| compound | symmetry | case | functional | remark | result | lab value |
|---|---|---|---|---|---|---|
| LiTl | Fd-3m, cubic | in the unit cell of LiCd | AM05 | doubtful | mean Fermi velocity ⟨vF⟩ 7.917 10⁵ m/s | - |
| In2Al2P3Sb | Cmm2, orthorhombic | - | PBE+D3(BJ) | doubtful: it includes the strain energy of another functional's geometry | formation enthalpy -0.26 eV atom⁻¹ | - |
| TaWCN | R3m | - | LDA | - | V/N 10.5 A^3/atom | - |
| SnIn2ZrO6 | R32, rhombohedral | - | r²SCAN | - | theoretical lowest direct band-gap energy E_dir 1.797 eV | - |
| FeCoPdNi | Pmmm, orthorhombic | - | GGA-PBEsol | - | electronic DOS in a window of about ±0.2 eV centered on the Fermi energy 0.726 states/eV per atom; spin polarization near the Fermi level -61.09 %; largest on-site spin moment 2.848 Bohr magnetons | - |
| SrSnO3 | Imma, orthorhombic | -3% biaxial strain parallel to (001) | rigid-ion Morse (force field) | - | strain energy per atom 23.11 meV atom⁻¹; mean in-plane stress σ∥ (positive = tensile) -9.630 GPa | - |
| Be2BVO6 | R3, rhombohedral | - | GGA-PBEsol | - | ρ 3.342 g cm⁻³; mean nearest-neighbor separation 1.508 Å; unit cell dimension a 4.581 Å; c-axis lattice parameter 14.42 Å; ⟨d⟩ from the Be site to its 6 NNs 2.095 Å | - |
| BaZrO2I2 | P4mm, tetragonal | in the unit cell of SrZrO2I2 | PBE+D3(BJ) | doubtful | hole effective mass mh* harmonically averaged over directions 0.664 m_0 | - |
| Rb2Fe2O3 | Pnma | - | r²SCAN | - | magnetic moment per atom 0.00 Bohr magnetons per atom | - |
| 2H-LiNbS2 | - | - | GGA-PBE | - | static dielectric constant κ 15.4 | - |
| Ga2TeSe | R-3m, rhombohedral | -2% biaxial strain parallel to (11-20) | GGA-PBEsol | doubtful: the k-mesh, or the interpolation on it, may be too coarse | electronic DOS in a window of about ±0.2 eV centered on the Fermi energy 0.386 states/eV per atom | - |
| Sr2ZnWO6 | P21/c | +1.5% biaxial strain in the (001) plane | GGA-PBE | - | longest W bond length in the first coordination shell 1.944 Å; lattice strain Δd/d0 of the (001) planes -1.600 % | - |
| TaMoN | P4/nmm, tetragonal | -2.25% biaxial strain parallel to (110) | GGA-PBEsol | - | electronic DOS in a window of about ±0.2 eV centered on the Fermi energy 0.250 states/eV per atom; strain energy per atom 29.71 meV atom⁻¹; mean in-plane stress σ∥ (positive = tensile) -18.25 GPa | - |
| CuBr | Fm-3m | - | r²SCAN | - | V/N 19.3 A^3/atom | CuBr (F-43m): volume 23.03 Å³/atom (diffraction) |
| B2NSb | R3m | - | GGA-PBE | - | electronic DOS in a window of about ±0.2 eV centered on the Fermi energy 0.204 states/eV per atom; mean Fermi velocity ⟨vF⟩ 4.214 10⁵ m/s | - |
| δ3-MoN | - | +1.5% biaxial strain parallel to (0001) | SevenNet-l3i5 (machine-learned potential) | - | V/N 10.4 A^3/atom | unstrained MoN (P63mc): volume 10.01 Å³/atom (diffraction) |
| Mg2CdZnO4 | Pm, monoclinic | -0.8% biaxial strain parallel to (001) | GGA-PBE | - | unit cell dimension a 5.347 Å; b lattice parameter 3.334 Å; c-axis lattice parameter 5.941 Å; ρ 4.554 g cm⁻³; mean nearest-neighbor separation 2.007 Å; minimum distance from Zn to its nearest neighbors 1.986 Å | - |
| cristobalite-like GeSe2 | I-42d, tetragonal | uniaxially strained by -2.4% along [100] | GGA-PBE | - | V/N 28.9 A^3/atom | - |
| Nb | - | - | GGA-PBE | - | ρ 8.525 g cm⁻³; mean nearest-neighbor separation 2.865 Å; unit cell dimension a 3.308 Å; ⟨d⟩ from the Nb site to its 8 NNs 2.865 Å | density 8.57 g/cm³ (bc cubic, 293 K), a = 3.3 Å (293 K, X-ray diffraction) |
| rutile GeO2 | P42/mnm | +1.6% uniaxial strain along [100], other dimensions held | SevenNet-l3i5 (machine-learned potential) | - | strain energy per atom 2.019 meV atom⁻¹; applied uniaxial stress (σ > 0 for tension) 4.093 GPa | - |
| TiSi3C4 | P3m1, trigonal | - | PET-OMat-S (machine-learned potential) | - | V/N 11.2 A^3/atom | - |
| Fe6CoPt | P4/mmm, tetragonal | - | GGA-PBEsol | - | V/N 11.8 A^3/atom | - |
| LaRu2Cd2B | P4/mmm, tetragonal | - | GGA-PBEsol | without LO-TO splitting | highest optical phonon frequency at Γ 452 1/cm | - |
| SiGe5P8 | Pm, monoclinic | - | GGA-PBE | doubtful: it includes the strain energy of another functional's geometry | formation enthalpy 0.21 eV atom⁻¹ | - |
| tetra-auricupride (AuCu) | - | +1% biaxial strain parallel to (001) | LDA | - | electronic DOS in a window of about ±0.2 eV centered on the Fermi energy 0.289 states/eV per atom; mean in-plane stress σ∥ (positive = tensile) 1.109 GPa | - |
| Mg2ZnO3 | I4/mmm, tetragonal | uniaxially strained by -1.6% along [100] | rigid-ion Morse (force field) | - | strain energy per atom 2.045 meV atom⁻¹; applied uniaxial stress (σ > 0 for tension) -4.440 GPa | - |
| ZrAsBr | - | nanosheet, uniaxial strain of -1.2% in the sheet plane, transverse to the shortest primitive vector | PBE0@PBE | - | theoretical lowest direct band-gap energy E_dir 3.069 eV | - |
| TaNbFe4Ga2 | R-3m, rhombohedral | - | MACE-MPA-0 (machine-learned potential) | - | bulk modulus 218 GPa | - |
| SnS2 | I-42d | - | GGA-PBE | - | V/N 30.9 A^3/atom | - |
| HfZrTi2S8 | P3m1, trigonal | +4.5% biaxial strain parallel to (0001) | PET-MAD-S 1.6+D3(BJ) (machine-learned potential) | - | V/N 22.2 A^3/atom | - |
| GaS | - | nanosheet | revTPSS | - | CBM effective mass 0.55 m_0 | - |
| cinnabar-type HgTe | - | - | GGA-PBEsol | without LO-TO splitting | highest optical phonon frequency at Γ 165 1/cm | HgTe (zinc blende, F-43m): highest zone-centre phonon 116 cm⁻¹ (film, 1.5 K, resonant Raman scattering) |